Ca2MgCoS4 in Pmm2 / PBEsol / atomic volume 19.4 Å³ per atom
Ba2SrCaO4 in P4/mmm / HSE06 / atomic volume 18.6 Å³ per atom
MgV2O6 in C2/c / HSE06 / atomic volume 13.6 Å³ per atom; vs lab value: MgV2O6 (C2/m): volume 11.28 Å³/atom (diffraction)
Fe-Co-Al-Ga compound Fe4Co6AlGa in No. 12 / r2SCAN / atomic volume 11.4 Å³ per atom
Zr3Co2RhCu3Si6 in No. 22 / MACE-MPA-0 (machine-learned potential) / atomic volume 14.2 Å³ per atom
Zn2SeTe in No. 156 / Stillinger-Weber (force field) / atomic volume 25.6 Å³ per atom
cesium potassium carbide (CsKC2) in No. 62 / HSE06 / atomic volume 27.6 Å³ per atom
Nb-Mo-Sn compound Nb5MoSn2 in No. 115 / r2SCAN / atomic volume 18.2 Å³ per atom
SnGeS4 in I-4 / PBEsol+D3 (remark: doubtful: it relaxed to a cell whose proportions differ from the given one's by over 8%) / atomic volume 23.6 Å³ per atom
RbAgH2Br4 in No. 23 / PBEsol / atomic volume 27.1 Å³ per atom
calcium platinum germanide (CaPtGe) in No. 44 / r2SCAN / atomic volume 19.8 Å³ per atom; vs lab value: CaPtGe (Pnma): volume 19.59 Å³/atom (diffraction)
Nb-V-Ni compound Nb2VNi in No. 40 / PBEsol / atomic volume 14.7 Å³ per atom